{"compound": "In3Ga2P4As", "space_group": "I-4m2", "system": "Se substituting for As, 1 in 5", "method": "HSE06 hybrid DFT", "calculated widest band gap in the vicinity of the Fermi level [eV]": 1.322, "calculated energy of the lowest unoccupied state relative to the highest occupied state [eV]": 0.000}
{"compound": "Al1 Hf3 N1", "space_group": "No. 63", "method": "HISS", "density of states within about 0.4 eV of the Fermi energy [states/eV per atom]": 0.365}
{"compound": "Ir1 O4 W1", "space_group": "No. 109", "method": "PET-OMat-S (machine-learned potential)", "volume per atom [A^3/atom]": 11.5}
{"compound": "F6 K1 Rb2 Rh1", "space_group": "No. 225", "system": "(110) face, 12.6 Å thick", "method": "HISS", "electron affinity [eV]": 1.40}
{"compound": "Ca2Ru2BC", "space_group": "P4mm", "method": "DFT (PBEsol)", "volume per atom [A^3/atom]": 19.3}
{"compound": "N1 Ta1 W1", "space_group": "No. 129", "system": "(100) face, 6.1 Å thick", "method": "HSE06 hybrid DFT", "remark": "doubtful: it includes the strain energy of another functional's geometry", "surface formation energy [J m⁻²]": 3.69}
{"compound": "Zr3GeO8", "space_group": "I-42m", "system": "Re substituting for Zr (4-fold site), 16.7% Re", "method": "DFT (PBEsol)", "remark": "doubtful: differences from other cells or methods may come from unequal k-meshes, smearings or other settings", "max. atomic spin moment m_s [μB]": 1.545}
{"compound": "GeSi5", "space_group": "P21/m", "system": "(001) surface, 9.5 Å film, hydrogen-capped", "method": "HSE06 hybrid DFT", "film thickness t between the outermost non-hydrogen atom centers [Å]": 7.090, "shortest distance between non-H atoms [Å]": 2.341}
{"compound": "Li1 Mo1 O4 Rb1", "space_group": "No. 9", "system": "Cd replacing Li (Cd(Li)), 1/4 substitution", "method": "DD-PBE0", "calculated widest band gap in the vicinity of the Fermi level [eV]": 4.685, "calculated energy of the lowest unoccupied state relative to the highest occupied state [eV]": 2.599, "total magnetization of the cell [μB]": 1, "max. atomic spin moment m_s [μB]": 0.170}
{"compound": "Pt2 Si1 Sr1", "space_group": "No. 180", "system": "(11-20) face, 10.3 Å thick", "method": "PET-OMAD-S (machine-learned potential)", "surface formation energy [J m⁻²]": 1.43}
{"compound": "Al1 Cu4 Ti2 W1", "space_group": "No. 11", "system": "(010) face, 8.4 Å thick", "method": "PET-OMat-S (machine-learned potential)", "surface formation energy [J m⁻²]": 1.96}
{"compound": "Br1 Cd1 Cl2 Cs1", "space_group": "No. 123", "system": "neutral Cl vacancy (V(Cl)), relative to the pure elements, supercell of 40 atoms", "method": "HSE06 hybrid DFT", "remark": "doubtful: it includes the strain energy of another functional's geometry", "defect formation energy [eV]": 2.73}
{"compound": "ordered Hf0.75Ti0.25N", "space_group": "No. 123", "method": "PBEsol+U", "density of states within about 0.4 eV of the Fermi energy [states/eV per atom]": 0.355}
{"compound": "Mg1 Nb2 Rh3", "space_group": "No. 123", "system": "(110) face, 4.1 Å thick", "method": "HSE06 hybrid DFT", "remark": "doubtful", "density of states within about 0.2 eV of the Fermi energy [states/eV per atom]": 0.595}
{"compound": "Pd1 Tl1 Yb1", "space_group": "No. 157", "system": "Hf replacing Yb (Hf(Yb)), 1/9 substitution", "method": "DFT (PBEsol)", "substitution energy [eV]": 0.93}
{"compound": "Po", "space_group": "R-3m", "system": "neutral C interstitial, 32-atom cell", "method": "DFT (PBEsol)", "density of states within about 0.4 eV of the Fermi energy [states/eV per atom]": 0.608}
{"compound": "Au1 Mg8 Rh3", "space_group": "No. 12", "method": "r2SCAN meta-GGA", "E_f [eV atom⁻¹]": -0.44}
{"compound": "LuCrO4", "space_group": "I41/amd", "system": "(110) surface, 7.4 Å film", "method": "HSE06 hybrid DFT", "remark": "doubtful: the run may have ended in a false, metastable or unconverged electronic or spin state", "work function Φ [eV]": 5.84}
{"compound": "As2 Nb1 Si2 Zr1", "space_group": "No. 99", "system": "Ti replacing Zr (Ti(Zr)), 1/4 substitution", "method": "HSE06 hybrid DFT", "density of states within about 0.4 eV of the Fermi energy [states/eV per atom]": 0.225}
{"compound": "Ba1 F4 Mg1", "space_group": "No. 36", "method": "N12-SX", "calculated widest band gap in the vicinity of the Fermi level [eV]": 9.362, "calculated energy of the lowest unoccupied state relative to the highest occupied state [eV]": 9.362, "observed": "optical gap 9.5 eV (absorption onset from transmission and excitation spectra)"}
{"compound": "AlBN2", "space_group": "Pc", "system": "(010) surface, 5.6 Å film", "method": "HSE06 hybrid DFT", "average nearest-neighbor distance [Å]": 1.555, "vertical distance between the film's topmost and bottommost nuclei [Å]": 4.003, "smallest interatomic separation [Å]": 1.467}
{"compound": "Fe7 Mn1", "space_group": "No. 139", "method": "DFT (PBEsol)", "calculated energy gap [eV]": 0.00}
{"compound": "Nb1 Rh1", "space_group": "No. 51", "system": "Ag replacing Nb (Ag(Nb)) (site 1 of 2), 1/12 substitution", "method": "r²SCAN+rVV10", "density of states within about 0.4 eV of the Fermi energy [states/eV per atom]": 0.815}
{"compound": "La4 Sr1 Te5", "space_group": "No. 139", "method": "DFT (PBEsol)", "E_f [eV atom⁻¹]": -1.62}